optB88-vdW gives C6H7N3O3 [P2_1/c] a calculated minimum vertical band gap of 3.125 eV. GW (G0W0@r²SCAN) predicts that Ge2SiN4 [I-42d] (+2% strain applied along the [001] axis) has a calculated minimum vertical band gap of 4.649 eV and a median optical transition energy E_med of 10.90 eV. As measured, unstrained Sr2Ta2O7 (Cmcm) has a band gap of 4.5 eV. HSE06 hybrid DFT gives Sr2Ta2O7 [Cmc2_1] (-1.5% strain applied along the [010] axis) a calculated minimum vertical band gap of 4.493 eV. Measurements on CuInSeS (alloy, I-42d) find a band gap of 1.2 eV. HSE06 hybrid DFT gives CuInSeS [P-4] a calculated minimum vertical band gap of 0.984 eV. DD-r²SCANH gives LuGaCl6 [C2] a calculated minimum vertical band gap of 6.715 eV and a median optical transition energy E_med of 12.28 eV. Experimentally, ZnSb2O6 (tri-rutile, P42/mnm) has a band gap of 3.38 eV (single crystal, optical absorption). N12 gives ZnSb2O6 [P-31m] a calculated minimum vertical band gap of 2.063 eV. When Cu2CdGeS4 (Pmn21) is measured, the band gap is 2.05 eV (orthorhombic wurtzite-like, quoted from earlier experiment). GLLB-SC gives wurtzite-stannite Cu2CdGeS4 [Pmn2_1] a calculated minimum vertical band gap of 1.724 eV. GW (G0W0@PBE) gives In2Zn2O5 [P-3m1] (lattice fixed to that of Sc2Zn2O5) a calculated minimum vertical band gap of 2.246 eV.